First-principles data

1. Pa₉Lu [P4/nmm, tetragonal]: PBEsol volume 24 Å³/atom
2. AuSe [P2/m, monoclinic]: r2SCAN+D4 volume 27 Å³/atom [expt.: AuSe (C2/m): volume = 23.02 Å³/atom (diffraction)]